Computed values

At the r2SCAN+rVV10 level, Zr3Ta2Al intermetallic [Cmmm] shows a formation energy per atom of -0.04 eV/atom.
At the hybrid DFT (HSE06) level, MgNi2Ga intermetallic [P63/mmc] shows a formation energy per atom of -0.31 eV/atom.
According to r2SCAN+rVV10, WPtS3Se [P3m1] has a formation energy per atom of -0.48 eV/atom.
According to WC, LiInS2 [P-3m1] has a formation energy per atom of -0.99 eV/atom.
At the DFT (r2SCAN) level, Mg3SOSe [Cc] shows a formation energy per atom of -1.87 eV/atom.
At the DFT (LDA) level, CaMgTl2 intermetallic [Fm-3m] (remark: doubtful: it includes the strain energy of another functional's geometry) shows a formation energy per atom of -0.38 eV/atom.
At the DFT-PBEsol level, ordered Hg0.25Zn0.75S0.625Se0.375 [P3m1] shows a formation energy per atom of -0.60 eV/atom.
According to AM05, ordered Mg0.25Zn0.75Se [P-4m2] (remark: doubtful: it includes the strain energy of another functional's geometry) has a formation energy per atom of -0.79 eV/atom.
At the rVV10 level, LiScNiGe (lithium scandium nickel germanide) [F-43m] shows a formation energy per atom of -0.58 eV/atom.
According to DFT (LDA), BaAu2Te2 (barium gold telluride) [P-3m1] has a formation energy per atom of -0.68 eV/atom.
According to DFT (LDA), Ti4N (titanium nitride) [Cmmm] (remark: doubtful: it includes the strain energy of another functional's geometry) has a formation energy per atom of -0.90 eV/atom.
According to PET-MAD-S 1.6 (machine-learned potential), Ta2Ru3In intermetallic [P4/mmm] has a formation energy per atom of -0.41 eV/atom.
According to r2SCAN-L, Ti4C2AsP [P-6m2] has a formation energy per atom of -1.04 eV/atom.
According to PET-OMat-S (machine-learned potential), ScLaYAg intermetallic [P4mm] has a formation energy per atom of -0.11 eV/atom.
According to r2SCAN+SOC, Na2CdSnTe4 (sodium cadmium tin telluride) [I-4] has a formation energy per atom of -0.64 eV/atom.
At the r2SCAN+SOC level, ordered Ge1.5Si1.5C [R3m] shows a formation energy per atom of 0.44 eV/atom.
According to hybrid DFT (HSE06), BaZnGe (barium zinc germanide) [P63/mmc] has a formation energy per atom of -0.55 eV/atom.
At the DFT (LDA) level, LaCoC2 (lanthanum cobalt carbide) [Amm2] (remark: doubtful: it includes the strain energy of another functional's geometry) shows a formation energy per atom of -0.31 eV/atom.
At the PET-OMat-S (machine-learned potential) level, AgNi2Sn intermetallic [P4/mmm] shows a formation energy per atom of -0.02 eV/atom.
At the DFT (r2SCAN) level, KNa2As (potassium sodium arsenide) [Fm-3m] shows a formation energy per atom of -0.52 eV/atom.
According to PET-OMat-S+D3(BJ) (machine-learned potential), ordered AlSb0.25P0.75 [Amm2] has a formation energy per atom of -0.39 eV/atom.
At the DFT (r2SCAN) level, Re2SSe3 [P-3m1] (remark: doubtful: it includes the strain energy of another functional's geometry) shows a formation energy per atom of -0.10 eV/atom.
According to DFT-PBEsol, ZrInZn2 intermetallic [I-4m2] has a formation energy per atom of -0.10 eV/atom.
According to hybrid DFT (HSE06), Ni2CuAl intermetallic [I4/mmm] (remark: doubtful: it includes the strain energy of another functional's geometry) has a formation energy per atom of -0.39 eV/atom. Experiment gives Ni2CuAl (alloy, Pm-3m) a formation enthalpy of -155.6 kJ/mol (high-temperature direct reaction calorimetry).